Computed values

When a Hf-on-Cd substitution in Sr2PbO4-type Cd$_2$SnO$_4$ (1 out of 8) is calculated with r2SCAN+D3(BJ)-ATM, the computed maximum gap around the Fermi energy is 1.043 eV and the computed E$_{LUMO}$ − E$_{HOMO}$ is 0.000 eV.
When a Pd-on-Mg substitution in MgO$_2$ (space group Pa$\bar{3}$) (1 out of 16) is calculated with HSE06, the computed maximum gap around the Fermi energy is 3.385 eV, the computed E$_{LUMO}$ − E$_{HOMO}$ is 3.385 eV, the total spin moment m$_s$ of the cell is 2 Bohr magnetons and the maximum spin magnetic moment on a single atom is 1.378 Bohr magnetons. As measured, MgO2 (Pa-3) has an optical gap of 4.41 eV (nanostructure, UV-Vis absorption).
When an I-on-Te substitution (site 2 of 3) in ordered Cd$_{0.5}$Zn$_{0.5}$Se$_{0.25}$Te$_{0.75}$ (space group P3m1) (1 out of 12) is calculated with SG4, the computed maximum gap around the Fermi energy is 0.210 eV and the computed E$_{LUMO}$ − E$_{HOMO}$ is 0.000 eV.
We ran PBEsol on ordered Rb$_{1.5}$Na$_{0.5}$RuO$_4$ (space group P$\bar{3}$m1) and found that its computed maximum gap around the Fermi energy is 0.474 eV and its computed E$_{LUMO}$ − E$_{HOMO}$ is 0.474 eV.